{"compound": "Co2TaSi2", "space_group": "I4/mmm", "system": "-1.2% equibiaxial strain in (100)", "method": "DFT-PBEsol", "D(E) averaged from about 0.2 eV below to about 0.2 eV above EF [states/eV per atom]": 0.486, "strain energy [meV/atom]": 4.632, "direction-averaged in-plane stress σip (positive for tension) [GPa]": -4.917}
{"compound": "RuNi3Al4", "space_group": "P4/mmm", "method": "DFT-PBEsol", "mean atomic volume [Å3/atom]": 12.1}
{"compound": "Ir3Zn4", "space_group": "R-3m", "method": "HISS", "D(E) averaged from about 0.2 eV below to about 0.2 eV above EF [states/eV per atom]": 0.387}
{"compound": "SrSi4O9", "space_group": "C2", "method": "DFT-PBEsol", "lowest Γ-point phonon frequency excluding acoustic modes (imaginary reported as negative) [cm⁻¹]": 67.16, "mean clamped-ion dielectric constant": 3.060, "directionally averaged long-wavelength refractive index": 1.749}
{"compound": "CdGa2SiO6", "space_group": "P-6m2", "system": "using the ZnGa2SiO6 cell parameters", "method": "DFT (LDA)", "D(E) averaged from about 0.2 eV below to about 0.2 eV above EF [states/eV per atom]": 0.077}
{"compound": "Sc3NiGa2Al3", "space_group": "P-62m", "method": "SCAN", "D(E) averaged from about 0.2 eV below to about 0.2 eV above EF [states/eV per atom]": 0.281}
{"compound": "Mg2GeO4", "space_group": "I-42d", "method": "rigid-ion Morse (force field)", "mean atomic volume [Å3/atom]": 12.4, "measured": "Mg2GeO4 (Fd-3m): volume 10.01 Å³/atom (diffraction)"}
{"compound": "VNiGe", "space_group": "P4/nmm", "method": "DFT (r2SCAN)", "formation enthalpy [eV per atom]": -0.30}
{"compound": "PbSi3C2Ge2", "space_group": "P-4m2", "method": "DFT (r2SCAN)", "D(E) averaged from about 0.2 eV below to about 0.2 eV above EF [states/eV per atom]": 0.160}
{"compound": "Pb3In2O6", "space_group": "I4/mmm", "method": "AM05", "calculated minimum direct energy gap [eV]": 1.352}
{"compound": "S", "space_group": "Cmcm", "method": "r²SCAN+D3(BJ)", "onset of the high-absorption region (α ≥ 10/μm) [eV]": 1.744, "reflectance R at λ = 589 nm [%]": 34.27, "589 nm refractive index": 3.639, "imaginary part of the refractive index at 589 nm": 0.790, "193 nm refractive index": 1.883, "imaginary part of the refractive index at 193 nm": 0.548, "measured": "S (orthorhombic, Fddd): refractive index 2.04 (at 589 nm, anisotropic crystal)"}
{"compound": "Ca4P2HBr", "space_group": "R-3m", "method": "DFT-PBEsol", "lowest Γ-point phonon frequency excluding acoustic modes (imaginary reported as negative) [cm⁻¹]": 64.63}
{"compound": "InFeGaF6", "space_group": "C2", "system": "FM configuration", "method": "DFT-PBEsol", "length of lattice vector a [Å]": 5.379, "b-axis length [Å]": 9.289, "calculated density [g/cc]": 4.065, "avg. NN distance rNN [Å]": 2.018}
{"compound": "Sr2Cu2HgO2Se2", "space_group": "I4/mmm", "method": "hybrid DFT (HSE06)", "calculated energy gap [eV]": 0.00}
{"compound": "AlB4Sb3P2", "space_group": "Fmm2", "method": "rev-vdW-DF2", "formation enthalpy [eV per atom]": 0.56}
{"compound": "UCoGa5", "space_group": "P4/mmm", "system": "under uniaxial strain of +3% in the [001] direction", "method": "MS-B86bl", "D(E) averaged from about 0.2 eV below to about 0.2 eV above EF [states/eV per atom]": 0.733}